Simulation summary

r²SCAN+U fit to orders, Monte Carlo run on pyrophanite (manganese titanate) (R-3), transition: Néel finished: Néel temperature by the fit to orders = 52 K; vs measured: Néel temperature 62.5 K
r²SCAN+U fit to orders, Monte Carlo run on rhombohedral FeScF₆ (R-3), transition: Néel finished: Néel temperature by the fit to orders = 6 K
r²SCAN+U fit to orders, Monte Carlo run on CrF3 (R-3c) finished: Néel temperature by the fit to orders = 23 K; vs measured: Néel temperature 69.8 K (VF3 type, canted antiferromagnet)
r²SCAN+U fit to orders, Monte Carlo run on tetragonal LiFeO₂ (lithium iron(III) oxide) (I-42d), transition: Néel finished: Néel temperature by the fit to orders = 691 K; vs measured: LiFeO2 (tetragonal, I41/amd): Néel temperature 315 K (approximate)
r²SCAN+U fit to orders, Monte Carlo run on orthorhombic KNiCoF₆ (Cccm), transition: Néel finished: Néel temperature by the fit to orders = 360 K
r²SCAN fit to orders, Monte Carlo run on monoclinic Li₂Mn₃B₂O₇ (Cc), transition: Néel finished: Néel temperature by the fit to orders = 399 K
r²SCAN+U fit to orders, Monte Carlo run on rhombohedral bismuth ferrite (R3c), transition: Néel finished: Néel temperature by the fit to orders = 544 K; vs measured: Néel temperature 640 K (rhombohedral perovskite)
r²SCAN+U fit to orders, Monte Carlo run on tetragonal Rb₂MnF₄ (rubidium tetrafluoromanganate(II)) (I4/mmm) finished: Néel temperature by the fit to orders = 33 K; vs measured: Néel temperature 38.5 K
r²SCAN+U fit to orders, Monte Carlo run on cubic CsFeO₂, transition: Néel finished: Néel temperature by the fit to orders = 944 K
r²SCAN+U fit to orders, Monte Carlo run on tetragonal Fr₂NiPdF₆ (P4/mmm) finished: Néel temperature by the fit to orders = 398 K
r²SCAN fit to orders, Monte Carlo run on BaMn2N2 (I4/mmm), transition: Néel finished: Néel temperature by the fit to orders = 1097 K
r²SCAN+U fit to orders, Monte Carlo run on tetragonal Rb₂NiMnCl₆ (P4/mmm) finished: Néel temperature by the fit to orders = 213 K
r²SCAN+U fit to orders, Monte Carlo run on orthorhombic MgMnCl₄ (Fdd2), transition: Néel finished: Néel temperature by the fit to orders = 29 K
r²SCAN+rVV10 fit to orders, Monte Carlo run on orthorhombic MgMn₃Te₄ (Fdd2), transition: Néel finished: Néel temperature by the fit to orders = 278 K
r²SCAN+U fit to orders, Monte Carlo run on Li2CrCl4 (C2/c) finished: Néel temperature by the fit to orders = 6 K
r²SCAN+U+rVV10 fit to orders, Monte Carlo run on KYCo2O5 (P4/mmm) finished: Néel temperature by the fit to orders = 864 K
r²SCAN fit to orders, Monte Carlo run on tetragonal SrMn₂P₂ (I4/mmm), transition: Néel finished: Néel temperature by the fit to orders = 772 K; vs measured: SrMn2P2 (P-3m1): Néel temperature 53 K (by magnetic susceptibility, on a single crystal)
r²SCAN+U fit to orders, Monte Carlo run on orthorhombic RbCoF₄ (Cmcm), transition: Néel finished: Néel temperature by the fit to orders = 193 K
r²SCAN+U fit to orders, Monte Carlo run on rhombohedral LiVF₃ (R-3), transition: Néel finished: Néel temperature by the fit to orders = 173 K
r²SCAN+rVV10 fit to orders, Monte Carlo run on trigonal Cr₂CCl₂ (P-3m1), transition: Néel finished: Néel temperature by the fit to orders = 1539 K
r²SCAN+U fit to orders, Monte Carlo run on monoclinic Mn₂F₅ (C2/c) finished: Néel temperature by the fit to orders = 105 K; vs measured: Mn2F5 (phase not stated): Néel temperature 54 K (magnetic measurements)
r²SCAN fit to orders, Monte Carlo run on tetragonal RbHgF₄ (I4₁/amd), transition: Néel finished: Néel temperature by the fit to orders = 71 K
r²SCAN+U fit to orders, Monte Carlo run on MnH2F4 (Fdd2), transition: Néel finished: Néel temperature by the fit to orders = 27 K
r²SCAN fit to orders, Monte Carlo run on rhombohedral LiLaTc₂O₆ (R32), transition: Néel finished: Néel temperature by the fit to orders = 716 K
r²SCAN+U fit to orders, Monte Carlo run on orthorhombic KAgNi₂F₆ (Pmc2₁) finished: Néel temperature by the fit to orders = 179 K
r²SCAN+U fit to orders, Monte Carlo run on monoclinic SrLaCoO₄ (C2/m), transition: Néel finished: Néel temperature by the fit to orders = 71 K
r²SCAN+U fit to orders, Monte Carlo run on ZnMnF4 (I41md), transition: Néel finished: Néel temperature by the fit to orders = 18 K; vs measured: Mn0.5Zn0.5F2 (alloy, P42/mnm): Néel temperature 21 K (single crystal, neutron scattering)
r²SCAN+U fit to orders, Monte Carlo run on rhodochrosite (manganese carbonate) (R-3c) finished: Néel temperature by the fit to orders = 27 K; vs measured: Néel temperature 32.55 K (initial susceptibility)
r²SCAN+U fit to orders, Monte Carlo run on trigonal CsFeTiO₄ (P321), transition: Néel finished: Néel temperature by the fit to orders = 421 K
r²SCAN fit to orders, Monte Carlo run on tetragonal K₃Mn₂P₂F (I4/mmm), transition: Néel finished: Néel temperature by the fit to orders = 366 K
r²SCAN+U+rVV10 fit to orders, Monte Carlo run on alpha-strontium manganite (P6₃/mmc) finished: Néel temperature by the fit to orders = 159 K; vs measured: Néel temperature 270 K (4H, three-dimensional order; dimer spins align below 350 K)
r²SCAN+U fit to orders, Monte Carlo run on monoclinic LiFePO₅ (C2/m), transition: Néel finished: Néel temperature by the fit to orders = 97 K